DFT results

hexagonal AuCl₂Rb (space group P6₃/mmc, no. 194) by HSE06 => computed direct band gap 4.99 eV, computed SOC-corrected band gap 4.73 eV, computed minimum direct band gap with spin-orbit coupling 4.73 eV
rhombohedral Cl₈HgRb₃Tl₃ (space group R3̄m, no. 166) by r2SCAN+rVV10 => computed direct band gap 3.27 eV, computed SOC-corrected band gap 3.05 eV
Mn2(PO4)3 (space group R-3) by HSE06 => computed direct band gap 0.28 eV
tetragonal AgAs₂In₃Se₂ (space group P4̄m2, no. 115) by HSE06 => computed direct band gap 0.49 eV, computed SOC-corrected band gap 0.40 eV, computed minimum direct band gap with spin-orbit coupling 0.40 eV
monoclinic Nd₃O₈Se₂Ti₃ (space group P2₁/m, no. 11) by HSE06 (remark: 4f levels left out) => computed direct band gap 1.71 eV
Rb3Tl3CaBr8 (space group R-3m) by r2SCAN+rVV10 => computed direct band gap 4.08 eV, computed SOC-corrected band gap 3.62 eV
K2BiHgO4 (space group C2) by HSE06 => computed direct band gap 1.92 eV
Li2ScInO4 (space group P2/m) by HSE06 => computed direct band gap 5.03 eV, computed SOC-corrected band gap 5.03 eV
monoclinic CeCs₃S₆U₂ (space group C2/m, no. 12) by r2SCAN+rVV10 => computed direct band gap 0.10 eV, computed SOC-corrected band gap 0.00 eV
C12H6O4S2 (space group P21/c) by HSE06 => computed direct band gap 3.14 eV, computed SOC-corrected band gap 3.04 eV
monoclinic Br₈Mn₂Pt (space group C2/m, no. 12) by HSE06 => computed direct band gap 2.37 eV, computed SOC-corrected band gap 2.22 eV
rhombohedral Ba₃CaIrO₆ (space group R3̄c, no. 167) by HSE06 => computed direct band gap 1.41 eV
orthorhombic CuKTe₃U (space group Cmcm, no. 63) by HSE06 => computed direct band gap 1.73 eV
Ba4Ti3O10 (space group Fmm2) by HSE06 => computed direct band gap 4.08 eV, computed SOC-corrected band gap 3.84 eV
monoclinic Br₆CsMgV (space group C2, no. 5) by r2SCAN+U+rVV10 => computed direct band gap 1.44 eV
tetragonal FrLiTe₂Zn (space group I4̄m2, no. 119) by HSE06 => computed direct band gap 2.29 eV, computed SOC-corrected band gap 1.96 eV, computed minimum direct band gap with spin-orbit coupling 1.96 eV
monoclinic Al₁₀O₁₉Si₂ (space group Pm, no. 6) by GW (G₀W₀@r2SCAN) => computed direct band gap 7.56 eV, quasiparticle renormalization factor Z at the VBM 0.81, CBM quasiparticle weight Z 0.86
monoclinic F₂H₄N₂Si (space group C2/m, no. 12) by HSE06 => computed direct band gap 7.54 eV, computed SOC-corrected band gap 7.50 eV
monoclinic HoNa₂PmS₄ (space group P2/m, no. 10) by HSE06 (remark: 4f levels left out) => computed direct band gap 3.13 eV
rhombohedral Br₆LiNa₂Sc (space group R3, no. 146) by r2SCAN+rVV10 => computed direct band gap 3.64 eV
monoclinic Ca₃P₄Zn₂ (space group C2/m, no. 12) by HSE06 => computed direct band gap 0.15 eV, computed SOC-corrected band gap 0.10 eV, computed minimum direct band gap with spin-orbit coupling 0.15 eV
monoclinic CaCrO₅Si (space group C2/c, no. 15) by HSE06 => computed direct band gap 1.98 eV
C14H9ClN4O2 (space group P21) by r2SCAN+rVV10 => computed direct band gap 2.17 eV
monoclinic Co₂F₃O (space group C2/m, no. 12) by HSE06 => computed direct band gap 2.16 eV
tetragonal LiN₂Pa (space group I4₁/amd, no. 141) by HSE06 => computed direct band gap 2.93 eV, computed SOC-corrected band gap 2.44 eV, computed minimum direct band gap with spin-orbit coupling 2.44 eV
orthorhombic LGSe (LiGaSe₂) (space group Pna2₁, no. 33) by HSE06 => computed direct band gap 3.21 eV, computed SOC-corrected band gap 3.11 eV; vs measured: band gap 3.66 eV (at 80 K, from the optical absorption edge, on a single crystal), band gap 3.34 eV (single crystal, 298 K)
triclinic C₁₁H₁₁CaNO₇ (space group P1̄, no. 2) by HSE06 => computed direct band gap 3.05 eV, computed SOC-corrected band gap 3.05 eV
monoclinic C₁₀H₈Br₂N₂Zn (space group C2/c, no. 15) by HSE06 => computed direct band gap 3.58 eV, computed SOC-corrected band gap 3.54 eV
monoclinic K₂Se₄Te (space group C2/m, no. 12) by r2SCAN+rVV10 => computed direct band gap 1.17 eV, computed SOC-corrected band gap 0.94 eV
Li2SnSe3·7H2O (space group P-1) by HSE06 => computed direct band gap 3.06 eV, computed SOC-corrected band gap 2.96 eV, computed minimum direct band gap with spin-orbit coupling 3.03 eV
triclinic C₁₂H₁₀BiCl₃N₂ (space group P1̄, no. 2) by HSE06 => computed direct band gap 3.18 eV, computed SOC-corrected band gap 3.12 eV, computed minimum direct band gap with spin-orbit coupling 3.18 eV
RbK2CaI5 (space group Immm) by HSE06 => computed direct band gap 4.31 eV, computed SOC-corrected band gap 4.11 eV, computed minimum direct band gap with spin-orbit coupling 4.11 eV